Computed values

AlPtTa (F$\bar{4}$3m), (110) facet, 6.4 Å thick film; WC (remark: doubtful: it includes the strain energy of another functional's geometry); γ$_{surf}$: 2.68 J/m2
ScLuLa$_2$O$_6$ (P3m1), (11$\bar{2}$0) facet, 5.6 Å thick film; HSE06; theoretical band gap: 3.71 eV
AgPd$_6$Mn$_2$ (C2/m), (100) facet, 8.2 Å thick film; HSE06 (remark: not the ground state; doubtful: it includes the strain energy of another functional's geometry); γ$_{surf}$: 1.59 J/m2
PtRh$_2$ (Pnma), (100) facet, 8.1 Å thick film; r2SCAN; γ$_{surf}$: 2.48 J/m2
Ga$_4$NP$_2$As (P$\bar{4}$m2), Se$_{As}$ defect, substitution level 1/4; HSE06; theoretical largest energy gap near the Fermi level: 0.882 eV; theoretical occupied-unoccupied gap: 0.000 eV
RuIr (P-6m2), Ni substituting for Ir (next to 12 Ir), 6.25% Ni; PBEsol; near-Fermi-level density of states (DOS, window half-width ≈ 0.4 eV): 0.947 states/eV per atom
NiSi2 (I4/mmm), neutral Ni vacancy, under -0.75% of biaxial strain in the (001) plane, 24-atom cell; r2SCAN; near-Fermi-level density of states (DOS, window half-width ≈ 0.4 eV): 0.253 states/eV per atom
Ti2VPd9 (P4/mmm); r2SCAN; a: 3.891 Å; unit cell dimension c: 11.68 Å
Ag2Nb3Se6Te (Amm2), (010) surface, 15.2 Å film; HSE06; theoretical band gap: 0.00 eV
HfSe3 (P21/m), Pd substituting for Se (site 3 of 3), 1 in 24; HSE06; theoretical largest energy gap near the Fermi level: 0.796 eV; theoretical occupied-unoccupied gap: 0.796 eV; vs measured: undoped HfSe3 (P21/m): band gap 1.02 eV
RuNiAl12 (Amm2), neutral Ru interstitial, 28-atom cell, from the pure elements; HSE06 (remark: doubtful: it includes the strain energy of another functional's geometry); formation energy: -0.69 eV
Heusler InAu$_2$Zr (Fm$\bar{3}$m), neutral Zr$_{In}$ defect, periodic cell with 32 atoms; N12; near-Fermi-level density of states (DOS, window half-width ≈ 0.4 eV): 0.450 states/eV per atom
Sb$_4$SiSe$_8$ (F$\bar{4}$3m); MACE-MPA-0 (machine-learned potential); atomic volume: 30.9 Å³/atom
Y$_2$C, thin film exposing the (10$\bar{1}$1) face, about 9 Å thick, with scandium in place of the outermost yttrium; PBEsol; vacuum work function: 2.82 eV
padmaite (BiPdSe), neutral Pd$_{Se}$ defect, periodic cell with 24 atoms; PBEsol; near-Fermi-level density of states (DOS, window half-width ≈ 0.4 eV): 0.422 states/eV per atom
ReFeSr$_2$O$_6$ (I4/m); r2SCAN+rVV10 (remark: doubtful); near-Fermi-level density of states (DOS, window half-width ≈ 0.4 eV): 0.223 states/eV per atom; spin polarisation near the Fermi level: -99.61 %; largest local magnetic moment (spin contribution): 3.851 μB